Computed values

Cs2SnCl6 (I4/mmm) by LDA (remark: doubtful: it includes the strain energy of another functional's geometry) => heat of formation -1.9 eV per atom
MnVAs2 (P-3m1, #164), fixed MnVSb2 cell by LDA => density of states N(E) averaged over approximately E_F ± 0.2 eV 1.090 states/eV per atom, ⟨v_F⟩ 2.058 10⁵ m/s, spin polarisation of the electronic states near the Fermi level 47.16 %, largest atomic spin magnetic moment 3.435 μ_B
ordered CdSe0.5Te0.5 (P-4m2, #115), -0.8% (001) biaxial strain by HSE06@PBE => calculated VBM–CBM gap 1.2 eV
MoHfS4 (P-6m2, #187) by rVV10 => heat of formation -1.1 eV per atom
cubic Li3Bi (Fm-3m) by r2SCAN (remark: without LO-TO splitting) => highest optical phonon frequency at Γ 313 1/cm
antifluorite Na2Se, -1% (110) biaxial strain by PBEsol => calculated lowest direct band-gap energy E_dir 2.022 eV
Ag4PdNiSn2 (Pm, #6) by MACE-MPA-0 (machine-learned potential) => heat of formation -0.1 eV per atom
La2Y2Lu2O9 (P3m1, #156), uniaxial strain ∥ [0001]: -1.2% by r2SCAN => average lateral strain 0.312 %
MnPSe3 (C2) by SCAN => total magnetic moment per atom 0.0 μB per atom
InTe, two-dimensional crystal by PW91 => electron affinity χ 4.2 eV
ordered GeS0.25Se0.5Te0.25 (Pm, #6), +1% (001) biaxial strain by PBE0@PBE => calculated lowest direct band-gap energy E_dir 1.824 eV
MgZnO2 (P3m1), +1.6% uniaxial strain along [0001] by PBE => calculated lowest direct band-gap energy E_dir 1.683 eV; vs measured: MgZnO2 (alloy, P63mc): band gap 4.5 eV (film)